Simulation summary

TiFe2Al5 (I4/mmm) | r²SCAN | mean atomic volume 14.1 Å3/atom
RbNi2P2 (I4/mmm) | r²SCAN+rVV10 | mean atomic volume 19.2 Å3/atom
LaZnGe (P6_3/mmc) | GGA-PBE | mean atomic volume 23.4 Å3/atom
KVO3 (R-3) | r²SCAN+U | mean atomic volume 13.6 Å3/atom [measured: KVO3 (Pbcm): volume 15.87 Å³/atom (diffraction)]
MnCoGa (P3m1) | r²SCAN | mean atomic volume 12.3 Å3/atom
Li2WS4 (I-42m) | r²SCAN | mean atomic volume 24.7 Å3/atom
ScNiAl (Cmcm) | GGA-PBE | mean atomic volume 15.6 Å3/atom
La3YN4 (P4/mmm) | r²SCAN | mean atomic volume 17.8 Å3/atom
Sr2CaSnSe4 (P4/mmm) | r²SCAN | mean atomic volume 28.9 Å3/atom
CuInP2Se6 (P-31c) | r²SCAN | mean atomic volume 24.7 Å3/atom
LiCaYF6 (C2/c) | r²SCAN | mean atomic volume 12.6 Å3/atom
Co2O3 (Pm) | r²SCAN+U | mean atomic volume 9.7 Å3/atom
RbOH·3H2O (Cm) | r²SCAN | mean atomic volume 9.9 Å3/atom
K2MnPdCl6 (P21/m) | r²SCAN+U | mean atomic volume 24.3 Å3/atom
GdTiSi (P4/nmm) | GGA-PBE | mean atomic volume 20.9 Å3/atom
EuI2 (Pnma) | r²SCAN+rVV10 | mean atomic volume 40.6 Å3/atom [measured: volume 41.82 Å³/atom (293 K, diffraction)]
NaTlS (R-3m) | r²SCAN+rVV10 | mean atomic volume 26.3 Å3/atom
Sr2IrO4 (I4/mmm) | r²SCAN | mean atomic volume 13.8 Å3/atom [measured: Sr2IrO4 (I41/acd): volume 13.89 Å³/atom (diffraction)]
Eu3W2N7 (I4/mmm) | GGA-PBE | mean atomic volume 13.4 Å3/atom
Mn4Rh3Te4 (I-42m) | r²SCAN+rVV10 | mean atomic volume 20.1 Å3/atom
MnAu2 (Pnma) | r²SCAN | mean atomic volume 16.8 Å3/atom
MgAu2RhO4 (C2/m) | r²SCAN | mean atomic volume 12.4 Å3/atom
MoRhP (Pnma) | r²SCAN | mean atomic volume 13.6 Å3/atom
2H-LaBr2 (P6_3/mmc) | r²SCAN+rVV10 | mean atomic volume 33.7 Å3/atom [measured: volume 33.71 Å³/atom (diffraction)]